Simulation summary

According to SevenNet-0 (machine-learned potential), a neutral Al vacancy (site 2 of 5) in TaMnAl10 [P312, trigonal] (36-atom supercell, elemental reference states) has a formation energy E_f of 0.88 eV.
According to PET-OMat-S (machine-learned potential), TaWMo [P3m1, trigonal] has an E_form of -0.10 eV per atom.
According to PET-OMat-S+D3(BJ) (machine-learned potential), SbBr3 [C2/m, monoclinic] has a volume of 33.9 Å³/atom. In experiments on SbBr3 (P212121), the volume is 34.39 Å³/atom (diffraction).
At the PBE level, S at the P position in Al2NP [R3m, rhombohedral] (12.5% S substitution) (remark: doubtful: the k-mesh, or the interpolation on it, may be too coarse) shows a doped-site bond distance d_avg, averaged over the 4 nearest neighbours of 2.347 angstrom.
At the r2SCAN level, the (010) surface plane of CoNiSi2 [Pmc21, orthorhombic] (5.7-Å-thick slab) (remark: doubtful: it includes the strain energy of another functional's geometry) shows a specific surface energy of 3.27 J m-2.
According to PBEsol, CoNiGeSi [Pmc21] has a volume of 12.3 Å³/atom.
At the PBEsol+D3(BJ) level, the (11-20) surface plane of Ga2NP [P3m1, trigonal] (5.3-Å-thick slab) shows a valence band maximum below the vacuum level of 5.42 eV.
According to MACE-MPA-0 (machine-learned potential), Y3NbO7 [Cmcm, orthorhombic] has an E_form of -3.43 eV per atom.
According to rSCAN, TiRuO4 [P-421m, tetragonal] has a mean density of states in a window of roughly ±0.4 eV centred on EF of 0.492 states/eV per atom.
At the PBE level, the (010) surface plane of GaAl2As2P [Cm, monoclinic] (8.0-Å-thick slab) shows an average nearest-neighbor distance ⟨dNN⟩ of 2.393 angstrom, a film thickness (nucleus to nucleus) of 6.560 angstrom and a shortest interatomic distance d_min of 2.342 angstrom.
At the r2SCAN level, a sheet of NbSe2 [P63/mmc] (4 layers) shows a mean density of states in a window of roughly ±0.2 eV centred on EF of 0.837 states/eV per atom.
According to PBE+D3(BJ), a sheet of HfSSe [P-3m1] (1 layer) has an electron affinity χ of 4.98 eV.
At the PBE level, a 2D form of MoSeTe [P63mc, hexagonal] (4L) (remark: doubtful) shows a work function of 3.43 eV.
According to HSE06@PBE, the (100) surface of InGaAlSb3 [Imm2] (11.1 Å film) has a valence band maximum below the vacuum level of 4.84 eV.
At the PET-OMat-S (machine-learned potential) level, Sn at the Bi position in In2GaP2Bi [P3m1, trigonal] (1-in-4 replacement) shows a substitution energy E_sub of 0.08 eV.
At the HSE06@PBE level, the (11-20) surface plane of AlBNAs [R3m, rhombohedral] (8.1-Å-thick slab) shows a valence band maximum below the vacuum level of 5.19 eV.